Calculated properties

B20Li3Mo4Nb3 (space group No. 10) | r2SCAN meta-GGA | cell volume per atom: 9.0 Å³/atom
InO3Ti (space group No. 14) | r2SCAN+U | cell volume per atom: 13.8 Å³/atom
Mn5(HAsO4)2(AsO4)2·4H2O (space group No. 15) | r2SCAN+U | cell volume per atom: 10.5 Å³/atom
AgAlO2 (space group No. 191) | r2SCAN meta-GGA | cell volume per atom: 15.6 Å³/atom; vs experiment: AgAlO2 (P63/mmc): volume = 11.09 Å³/atom (diffraction)
Mn5Sn3Zr2 (space group No. 99) | r2SCAN meta-GGA | cell volume per atom: 19.7 Å³/atom
B2CaO6Se (space group No. 145), non-spin-polarized | r2SCAN meta-GGA | cell volume per atom: 11.9 Å³/atom
As2SiTe4 (space group No. 166) | optB86b-vdW | cell volume per atom: 26.8 Å³/atom
GeSTe (space group No. 14) | r2SCAN+rVV10 | cell volume per atom: 31.8 Å³/atom
Be2Mn9Nb6Zr2 (space group No. 187), non-spin-polarized | r2SCAN meta-GGA | cell volume per atom: 13.7 Å³/atom
BaCa2FeLaMnNb2O12 (space group No. 9) | r2SCANh | cell volume per atom: 12.7 Å³/atom
C2Hf3Ir (space group No. 194) | r2SCAN meta-GGA | cell volume per atom: 14.4 Å³/atom
GaLiS2 (space group No. 122) | r2SCANh | cell volume per atom: 20.4 Å³/atom; vs experiment: GaLiS2 (Pna21): volume = 20.01 Å³/atom (diffraction)
MoNiO4 (space group No. 109) | r2SCAN+U | cell volume per atom: 10.8 Å³/atom
F4LiMn (space group No. 14) | r2SCAN+U | cell volume per atom: 10.9 Å³/atom
BaCr2Te4 (space group No. 2) | r2SCAN+rVV10 | cell volume per atom: 32.1 Å³/atom
Zn2AuSbO6 (space group P21/c) | r2SCAN+rVV10 | cell volume per atom: 11.6 Å³/atom
Br2Fe3O14Sb7 (space group No. 146) | r2SCAN+U+rVV10 | cell volume per atom: 18.2 Å³/atom
Fe21Al9O40 (space group C2) | r2SCAN+U | cell volume per atom: 10.3 Å³/atom
AlO2Pt3 (space group No. 164) | r2SCAN meta-GGA | cell volume per atom: 12.1 Å³/atom
Ti5Si2O (space group C2/c) | r2SCAN meta-GGA | cell volume per atom: 14.0 Å³/atom
Sr2SnC3 (space group P-1) | r2SCAN+rVV10 | cell volume per atom: 22.7 Å³/atom
FeO3 (space group C2/m) | r2SCAN+U | cell volume per atom: 10.6 Å³/atom
B6W (space group No. 2) | r2SCAN meta-GGA | cell volume per atom: 8.4 Å³/atom
S5TaTi2 (space group No. 156) | r2SCAN+rVV10 | cell volume per atom: 18.1 Å³/atom